Computed values

| compound | symmetry | case | functional | average volume per atom [Å3/atom] | measured |
|---|---|---|---|---|---|
| Mg2SnSiN4 | C2 | +3.6% biaxial strain in the (001) plane | SevenNet-l3i5 (machine-learned potential) | 13.0 | - |
| CdMg2ZnTe4 | P-42m | +2% axial strain in the [100] direction | DFT-PBEsol | 32.3 | - |
| ordered Ta0.25Nb0.75N | R-3m | 2 GPa | DFT-PBE | 10.7 | - |
| Sc2ZrAs2Se2 | Pmmm | - | DFT-PBEsol | 21.9 | - |
| HfZr2TiO8 | C222 | - | DFT-PBE | 13.8 | - |
| Ta5TiN3 | Cm | - | DFT-PBE | 13.3 | - |
| Li2HCl | R-3m | - | DFT-r2SCAN | 13.2 | - |
| Ni3Ga2Sb2 | C2/m | +1.5% axial strain in the [100] direction | DFT-PBE | 17.4 | - |
| TaW4 | C2/m | - | EAM (force field) | 16.2 | - |
| Sc5AlN6 | C2/m | - | PET-MAD-S 1.6 (machine-learned potential) | 10.8 | - |
| Al5BN3P3 | Cm | - | DFT-PBEsol | 13.8 | - |
| Mg2CdO3 | C2/m | -0.75% (100) biaxial strain | DFT-PBEsol | 10.6 | - |
| ordered GaTe0.5S0.5 | R-3m | -0.5% (10-10) biaxial strain | DFT-PBEsol | 20.7 | - |
| SrAl2HfO6 | P4/mmm | 15 GPa | PET-OMAD-S (machine-learned potential) | 9.3 | - |
| TiBiFe2O6 | R3 | - | DFT-PBE | 11.8 | - |
| 2H-copper indium oxide | P63/mmc | - | DFT-r2SCAN | 13.7 | CuInO2 (R-3m): volume = 13.60 Å³/atom (diffraction) |